Computed values

formula & space group & case & functional & remark & calculated band gap [eV] & experiment \\
\hline
zinc-blende GaP & No. 216 & - & PBEsol0 & - & 2.91 & band gap = 2.3 eV (zinc-blende, indirect) \\
half-Heusler MgCuSb & No. 216 & - & DFT (r2SCAN) & - & 0.00 & - \\
cubic perovskite CsCdBr3 & - & - & HSE06@PBE & - & 1.75 & CsCdBr3 (P63/mmc): optical gap = 4.1 eV (experimental value quoted from earlier work) \\
SrMgF4 & No. 123 & - & HSE06@PBE & - & 8.04 & - \\
InGaNAs & No. 6 & m/n superlattice, m = 1, n = 1 & DFT-PBEsol & - & 0.00 & - \\
ScAlIn2N4 & P2/m & 1 + 1 superlattice & WC & - & 0.73 & - \\
Ruddlesden–Popper Li2SrNb2O7 & No. 139 & - & mBJ & doubtful: the run may have ended in a false, metastable or unconverged electronic or spin state & 2.50 & - \\
Th2Sn3Bi3 & No. 166 & m/n superlattice, m = 1, n = 1 & SCAN & - & 0.00 & - \\
ordered Al0.5Ga0.5P0.5As0.5 & No. 115 & m/n superlattice, m = 4, n = 4 & GLLB-SC & - & 2.01 & - \\
ordered Mo0.5W0.5S1.5Se0.5 & No. 156 & m/n superlattice, m = 1, n = 1 & GW (G0W0@PBE) & doubtful & 1.16 & - \\
NbMoCr2Al2C2 & No. 156 & m/n superlattice, m = 1, n = 1 & DFT (LDA) & - & 0.00 & - \\
LiGaS2 & No. 164 & - & GW (G0W0@PBE) & - & 2.43 & LiGaS2 (orthorhombic Pna21): band gap = 4.15 eV (single crystal, optical absorption) \\
Sr & Fm-3m & - & hybrid DFT (HSE06) & doubtful: the step to a band edge, which was taken from another method's bands, may not hold here & 0.00 & band gap = 0 eV (a metal, no gap) \\
SrCaN & No. 10 & m/n superlattice, m = 1, n = 1 & r2SCAN+D3(BJ) & - & 0.00 & - \\
InGaSeTe & - & sheet, two layers, turned 180°, Te over In & HSEsol & - & 1.67 & - \\
WSe2 & - & freestanding sheet, parallel-stacked bilayer with Se in the hollow position & rev-vdW-DF2 & - & 1.38 & - \\
Sr2ZrTiO6 & P4/mmm & 2 + 2 superlattice & B3LYP & - & 3.54 & - \\
Sn2Ge2SSeTe2 & Pm & 2 + 2 superlattice & HSE06@PBE & - & 0.70 & - \\
BiSbSeTe2 & - & freestanding sheet, double layer, interlayer rotation 180°, Te at the Bi top site & DFT (LDA) & - & 0.42 & - \\
MgZnCd2Se4 & Pm & 1 + 1 superlattice & HSE06@PBE & - & 1.83 & - \\
MgSn2I6 & No. 162 & - & HSE06@PBE & - & 1.79 & - \\
ordered Hf1.5Zr1.5CN & No. 6 & m/n superlattice, m = 2, n = 2 & DFT (r2SCAN) & - & 0.00 & - \\
ordered GeSe0.5S0.5 & No. 26 & - & PBE+D2 & - & 0.91 & GeSe0.5S0.5 (alloy, Pnma): band gap = 1.28 eV (optical absorption) \\
Al2AsPS4Se4 & No. 3 & m/n superlattice, m = 1, n = 1 & r2SCAN+D3(BJ) & - & 1.57 & - \\
ordered In0.5Al0.5As0.75Sb0.25 & No. 5 & - & HSE06@PBE & - & 1.15 & - \\
InGaPAs & Pm & - & RPBE & doubtful: so small a gap may close between the k-points & 0.04 & - \\
PtSSe & - & freestanding sheet, double layer, interlayer rotation 180°, S at the Pt top site & RPBE & - & 0.74 & - \\
WC-type TaN & - & - & DFT (LDA) & - & 0.00 & TaN (ε, hexagonal, P-62m): band gap = 0 eV (a metal, no gap) \\
RuIrCo & No. 156 & - & DFT-PBEsol & - & 0.00 & - \\
ScNbRuFe & P4mm & - & DFT (LDA) & - & 0.00 & - \\
Bi2SeTe2 & - & freestanding sheet, double layer, interlayer rotation 180°, Te at the Se top site & HSE06@PBE & - & 1.00 & - \\
ordered BaZr0.5Ti0.5O3 & No. 123 & m/n superlattice, m = 1, n = 1 & hybrid DFT (HSE06) & - & 3.23 & BaZr0.5Ti0.5O3 (alloy, Pm-3m): band gap = 3.3 eV (diffuse reflectance) \\